At the DFT (PBEsol) level, In4BSb5 (Imm2) (remark: without LO-TO splitting) shows a highest phonon wavenumber at q = 0 (without LO–TO splitting) of 523 1/cm.

At the DFT (PBEsol) level, InAg2Bi (Pm) (at a pressure of 8 GPa) (remark: without LO-TO splitting) shows a highest phonon wavenumber at q = 0 (without LO–TO splitting) of 169 1/cm.

At the DFT (PBEsol) level, CuAlTe2 (I-42d) (-2.4% biaxial strain in the (001) plane) (remark: without LO-TO splitting) shows a highest phonon wavenumber at q = 0 (without LO–TO splitting) of 329 1/cm.

According to rVV10, WMo2STe3Se2 (Cm) (remark: without LO-TO splitting) has a highest phonon wavenumber at q = 0 (without LO–TO splitting) of 351 1/cm.

According to DFT (PBEsol), Ag5Au (Pmmm) (remark: without LO-TO splitting) has a highest phonon wavenumber at q = 0 (without LO–TO splitting) of 173 1/cm.

According to DFT (PBEsol), CaFeRuGe2 (I-4m2) (remark: without LO-TO splitting) has a highest phonon wavenumber at q = 0 (without LO–TO splitting) of 288 1/cm.

According to DFT (PBEsol), SrNiBr6 (R-3m) (remark: without LO-TO splitting) has a highest phonon wavenumber at q = 0 (without LO–TO splitting) of 260 1/cm.

At the r2SCAN meta-GGA level, NaMgBN2 (I-4m2) (remark: without LO-TO splitting) shows a highest phonon wavenumber at q = 0 (without LO–TO splitting) of 1711 1/cm.

According to r2SCAN meta-GGA, stannite CuMn2InSe4 ((001)-plane biaxial strain: -0.75%) (remark: without LO-TO splitting) has a highest phonon wavenumber at q = 0 (without LO–TO splitting) of 228 1/cm.

At the DFT (PBEsol) level, LaPtIn3 (I4mm) ((001)-plane biaxial strain: +1%) (remark: without LO-TO splitting) shows a highest phonon wavenumber at q = 0 (without LO–TO splitting) of 194 1/cm.

At the MACE-MPA-0 (machine-learned potential) level, Sr2AgGa (P4/mmm) (remark: without LO-TO splitting) shows a highest phonon wavenumber at q = 0 (without LO–TO splitting) of 111 1/cm.

According to HSE06 hybrid DFT, TiRu2 (Fd-3m) (on the lattice of TiCo2) (remark: without LO-TO splitting) has a highest phonon wavenumber at q = 0 (without LO–TO splitting) of 522 1/cm.

At the r2SCAN meta-GGA level, GaSe (Fm-3m) (remark: without LO-TO splitting) shows a highest phonon wavenumber at q = 0 (without LO–TO splitting) of 80 1/cm. In the lab, GaSe (ε, P-6m2) shows a highest zone-centre phonon of 308 cm⁻¹ (298 K, A1' mode, Raman).

At the r2SCAN meta-GGA level, Ta2Al (I4/mmm) (remark: without LO-TO splitting) shows a highest phonon wavenumber at q = 0 (without LO–TO splitting) of 308 1/cm.

According to DFT (PBEsol), Cd3PClI2 (Pm) (remark: without LO-TO splitting) has a highest phonon wavenumber at q = 0 (without LO–TO splitting) of 343 1/cm.

According to SevenNet-l3i5 (machine-learned potential), RbScIn2Cl6 (R3) (remark: without LO-TO splitting) has a highest phonon wavenumber at q = 0 (without LO–TO splitting) of 256 1/cm.

According to DFT (PBEsol), NaCu3O2 (P2) (remark: without LO-TO splitting) has a highest phonon wavenumber at q = 0 (without LO–TO splitting) of 676 1/cm.

At the DFT (PBEsol) level, ZnCd2SeTe2 (P3m1) (remark: without LO-TO splitting) shows a highest phonon wavenumber at q = 0 (without LO–TO splitting) of 185 1/cm.

According to MACE-MPA-0 (machine-learned potential), ZnAl2SeTe3 (P1) (remark: without LO-TO splitting) has a highest phonon wavenumber at q = 0 (without LO–TO splitting) of 331 1/cm.

According to EAM (force field), fluorite-type AuAl2 ((001)-plane biaxial strain: +2.4%) (remark: without LO-TO splitting) has a highest phonon wavenumber at q = 0 (without LO–TO splitting) of 227 1/cm.

According to DFT (PBEsol), Rh2CuAl9 (P-3m1) (remark: without LO-TO splitting) has a highest phonon wavenumber at q = 0 (without LO–TO splitting) of 401 1/cm.

At the DFT (PBEsol) level, Be2Si2N3Sb (C2) (remark: without LO-TO splitting) shows a highest phonon wavenumber at q = 0 (without LO–TO splitting) of 953 1/cm.

At the DFT (PBEsol) level, Cs2CaMgSb2 (P-4m2) (remark: without LO-TO splitting) shows a highest phonon wavenumber at q = 0 (without LO–TO splitting) of 214 1/cm.

According to DFT (PBEsol), CuInGe2O6 (R3) (remark: without LO-TO splitting) has a highest phonon wavenumber at q = 0 (without LO–TO splitting) of 643 1/cm.

At the r2SCAN+D3(BJ) level, SiSe2 (P-3m1) (remark: without LO-TO splitting) shows a highest phonon wavenumber at q = 0 (without LO–TO splitting) of 474 1/cm. Measurements on SiSe2 (bulk chain structure of edge-sharing tetrahedra, Ibam) find a highest zone-centre phonon of 515 cm⁻¹ (Raman).

According to r2SCAN meta-GGA, LiBr2 (P-1) (remark: without LO-TO splitting) has a highest phonon wavenumber at q = 0 (without LO–TO splitting) of 301 1/cm.

According to HSE06 hybrid DFT, B19 TiNi (Pmma) (remark: without LO-TO splitting) has a highest phonon wavenumber at q = 0 (without LO–TO splitting) of 275 1/cm.

At the r2SCAN meta-GGA level, KYSe2 (P-3m1) (remark: without LO-TO splitting) shows a highest phonon wavenumber at q = 0 (without LO–TO splitting) of 221 1/cm.

At the PET-OMAD-S (machine-learned potential) level, Hf6NiGe2 (P-62m) (uniaxial [0001] strain of +0.5%) (remark: without LO-TO splitting) shows a highest phonon wavenumber at q = 0 (without LO–TO splitting) of 226 1/cm.

According to PET-MAD-S 1.6 (machine-learned potential), BaAu3Si (I4mm) (remark: without LO-TO splitting) has a highest phonon wavenumber at q = 0 (without LO–TO splitting) of 307 1/cm.

According to BLYP, CaPtLi2 (P4/mmm) (keeping the CaPtAu2 lattice) (remark: without LO-TO splitting) has a highest phonon wavenumber at q = 0 (without LO–TO splitting) of 378 1/cm.

According to HSE06 hybrid DFT, PtNi3O6 (R3) ((0001)-plane biaxial strain: +1%) (remark: without LO-TO splitting) has a highest phonon wavenumber at q = 0 (without LO–TO splitting) of 680 1/cm.